Computed values

Compound, Symmetry, Case, observed, Functional, Remark, Average volume per atom [Å3/atom]
Si5C4Ge, "I-4, No. 82", -, -, HSE, -, 12.0
PdIn3Zn4, P4/mmm, -, -, r²SCAN+D3(BJ)-ATM+SOC, -, 18.2
Ca2Pd3Sb, R-3m, -, -, r²SCAN, -, 20.2
TiRuAl2, "F-43m, No. 216", under an applied pressure of 12 GPa, -, PET-OMat-S (machine-learned potential), -, 13.7
Mg3HgO4, "P4/nmm, No. 129", -, -, SOGGA, -, 11.0
InBSb2, "P-4m2, No. 115", "ε_[100] = +2%, uniaxial", -, PET-OMat-S (machine-learned potential), -, 26.6
CdSe, Fm-3m, at 1 GPa, CdSe (P63mc) at ambient pressure: volume = 28.05 Å³/atom (diffraction), r²SCAN, -, 22.7
InRuIrSn, "Imm2, No. 44", -, -, HISS, -, 16.2
RbBiOTe, "R3m, No. 160", -, -, r²SCAN+rVV10, -, 26.6
Zr2GaC, "R3m, No. 160", -, -, N12, -, 16.4
Pb4CdSTe4, "R-3m, No. 166", under an applied pressure of 8 GPa, -, CHGNet 0.3.0 (machine-learned potential), -, 28.0
Ti3MoCu2, "P4/mmm, No. 123", -, -, r²SCAN+rVV10, -, 14.7
CaMg2Bi2, "P-3m1, No. 164", +1.5% biaxial strain parallel to (0001), unstrained CaMg2Bi2 (P-3m1): volume = 29.76 Å³/atom (diffraction), DFT-LDA, -, 29.2
LiBaSF, "P4/nmm, No. 129", -, -, PET-MAD-S 1.6 (machine-learned potential), -, 19.9
BaSbAs, "Cmmm, No. 65", under an applied pressure of 4.5 GPa, -, GGA-PBEsol, -, 28.3
Sr2CdBi2, "Cmc21, No. 36", -, -, r²SCAN, -, 35.7
Sc4In2CN, "P-3m1, No. 164", -, -, r²SCAN, -, 17.8
beta-HgS, -, -, volume = 25.05 Å³/atom (diffraction), r²SCAN, -, 26.0
Pb5S3Te2, "I-4m2, No. 119", -, -, GGA-PBEsol, -, 33.9
KTaF6, "Fm-3m, No. 225", -, -, GGA-PBEsol, -, 23.4
Nb2Mn3Si, "R-3m, No. 166", -, -, BLYP, -, 14.0
Mg2Hg3SeTe4, "R3m, No. 160", -, -, vdW-DF-cx, -, 32.8
Y4SeS3Te2, C2, -, -, r²SCAN, -, 30.8
SrInAgSe3, "Cmcm, No. 63", -, -, HSE, -, 25.0
NaCl-type BaTe, -, -, volume = 42.62 Å³/atom (diffraction), r²SCAN, -, 44.0
2H-CuAlO2, P63/mmc, at 12 GPa, CuAlO2 (P63/mmc) at ambient pressure: volume = 9.99 Å³/atom (diffraction), GGA-PBEsol, -, 9.3
Br3F, "Cmc21, No. 36", under an applied pressure of 6 GPa, -, HSE06+D3, -, 22.0
AlN, F-43m, -, AlN (P63mc): volume = 10.43 Å³/atom (diffraction), PET-MAD-S 1.6 (machine-learned potential), -, 10.4
Sr4Pd3PtAs4, "C2, No. 5", -, -, GGA-PBEsol, -, 22.7
SrCaSi4, P-3m1, -, -, r²SCAN, -, 22.5
Ba3CaFe2O9, "P-3m1, No. 164", -, -, GGA-PBEsol, not the ground state, 12.8
Ga3AlPAs3, "Pmm2, No. 25", "ε_[010] = +1.5%, uniaxial", -, r²SCAN, -, 22.3